Simulation summary

Compound	Symmetry	System	Method	Remark	Result	expt.
triclinic C2H9N5S7	P-1, #2	-	HLE17	doubtful	hole effective mass m_h* harmonically averaged over directions 3.610 m0	-
antiperovskite Sc3InN	Pm-3m	+2.4% biaxial strain in the (111) plane	r2SCAN	-	unit cell dimension a 4.520 Å; mass per unit volume 4.745 g cm⁻³; average nearest-neighbour interatomic distance 2.440 Å; min. Sc–1NN distance 2.260 Å; maximum distance from Sc to its first-shell neighbors 2.260 Å; strain component in the direction normal to (111) -1.011 %	unstrained Sc3InN (Pm-3m): a = 4.448 Å (diffraction)